{"formula": "CsRbCl₂", "sg": "P4/mmm", "xc": "MS2", "theoretical widest DOS gap near the Fermi level EF [eV]": 5.370, "theoretical E_LUMO − E_HOMO [eV]": 5.370}
{"formula": "Ag₂InGaSe₄", "sg": "I4̄", "case": "neutral indium antisite on the silver site (site 2 of 2), 32-atom cell", "xc": "r2SCAN", "theoretical widest DOS gap near the Fermi level EF [eV]": 0.321, "theoretical E_LUMO − E_HOMO [eV]": 0.000, "measured": "undoped AgGa0.5In0.5Se2 (alloy, I-42d): band gap = 1.4 eV (optical transmission edge)"}
{"formula": "Ge₃Si₃N₈", "sg": "P6̄", "xc": "HSE06@PBE", "theoretical widest DOS gap near the Fermi level EF [eV]": 4.751, "theoretical E_LUMO − E_HOMO [eV]": 4.751}
{"formula": "willemite-II Si₃N₄", "case": "oxygen atom occupying a nitrogen lattice site, 1 in 16", "xc": "r2SCAN+rVV10", "theoretical widest DOS gap near the Fermi level EF [eV]": 4.312, "theoretical E_LUMO − E_HOMO [eV]": 0.000, "measured": "undoped Si3N4 (amorphous): band gap = 5.0 eV (stoichiometric)"}